Calculated properties

* Ca2 Ge3 O8 (C2/m), (110) slab, 5.1 Å thick: HISS calculated lowest direct band-gap energy E_dir 5.844 eV
* Sr4CaO5 (I4/m), (001) surface, 5.1 Å film: SCAN+rVV10 calculated lowest direct band-gap energy E_dir 2.615 eV
* Lu1 Po2 Tl1 (R3̄m): WC calculated lowest direct band-gap energy E_dir 0.648 eV
* Br6 K1 Na1 Te1 (P312), (112̄0) slab, 11.0 Å thick: DFT-LDA calculated lowest direct band-gap energy E_dir 0.619 eV
* Be1 Cs1 F3 (P2₁2₁2₁), (001) slab, 12.9 Å thick: HISS calculated lowest direct band-gap energy E_dir 9.266 eV
* Hf2 S3 Se3 Zr1 (P31m), isolated sheet, 3L: HSEsol+SOC calculated lowest direct band-gap energy E_dir 1.978 eV, mh* (harmonic average over directions) 0.203 m_e
* Cs2In2As2S, (110) film, about 12 Å thick (on the ordered crystal's own axes), with Rb for the outermost Cs: HSE06 hybrid DFT calculated lowest direct band-gap energy E_dir 1.829 eV
* Ag1 Cd2 Ga1 S4 (I4̄2m), (100) slab, 5.7 Å thick: HSE06 hybrid DFT calculated lowest direct band-gap energy E_dir 2.546 eV; vs experiment: bulk Ag1 Cd2 Ga1 S4 (Pmn21): band gap = 2.15 eV (300 K)
* Ba2GeNAs (P21/m): GW (G0W0@r²SCAN) calculated lowest direct band-gap energy E_dir 0.793 eV
* Ga5PSb4 (Imm2), (100) surface, 8.5 Å film: DFT-LDA calculated lowest direct band-gap energy E_dir 0.755 eV
* Hf2 Se5 Sn1 Te1 (Cm), isolated sheet, 2L: r²SCAN+D3(BJ) (remark: doubtful: the gap is so narrow that the bands may be crossed or inverted) calculated lowest direct band-gap energy E_dir 0.940 eV
* As1 Li1 Sr1 (Pnma), (010) slab, 9.0 Å thick: GW (G0W0@r²SCAN) calculated lowest direct band-gap energy E_dir 2.040 eV
* SiSn (P63mc), (11-20) surface, 4.2 Å film, hydrogen-capped: HSE06 hybrid DFT calculated lowest direct band-gap energy E_dir 3.712 eV
* F2 O1 Pb2 (P4₂/nmc), (100) slab, 8.2 Å thick: HSE06 hybrid DFT calculated lowest direct band-gap energy E_dir 4.674 eV
* F3 Ge1 K1 (P2₁/m): r2SCAN meta-GGA calculated lowest direct band-gap energy E_dir 4.527 eV
* TiSnS3Se (Pm), sheet, 2 layers: mTASK calculated lowest direct band-gap energy E_dir 1.078 eV
* I3 In1 Sn1 (C2/m), (110) slab, 17.2 Å thick: HSE06 hybrid DFT calculated lowest direct band-gap energy E_dir 2.309 eV
* RbHg2InTe4 (I222), (010) surface, 8.8 Å film: HSE06 hybrid DFT calculated lowest direct band-gap energy E_dir 2.731 eV
* Ge (P42/mnm), (110) surface, 9.2 Å film, hydrogen-capped: HSE06 hybrid DFT calculated lowest direct band-gap energy E_dir 2.155 eV, γ (relative to bulk and molecular H₂) 0.279 J/m2
* Pb2 Sr1 Te3 (P3̄m1): HISS calculated lowest direct band-gap energy E_dir 1.869 eV, mh* (harmonic average over directions) 0.259 m_e
* Re2 S1 Se3 (P1̄), isolated sheet, 3L: HISS calculated lowest direct band-gap energy E_dir 2.026 eV
* YLF (LiYF₄), (101) slab, 9.3 Å thick: HSE06 hybrid DFT (remark: doubtful: the cell's symmetry or starting geometry may have kept it from a lower structure) calculated lowest direct band-gap energy E_dir 8.479 eV; vs experiment: bulk LiYF4 (I41/a): optical gap = 10.7 eV (single crystal, reflection spectra)
* Ba2In2O5 (C2/m), (001) surface, 17.8 Å film: SCAN+rVV10 calculated lowest direct band-gap energy E_dir 1.497 eV; vs experiment: Ba2In2O5 (Ima2): optical gap = 2.94 eV (at an unstated temperature, by diffuse reflectance spectroscopy, on a polycrystal)
* CsAgS3 (C2/c): HSE06 hybrid DFT calculated lowest direct band-gap energy E_dir 2.590 eV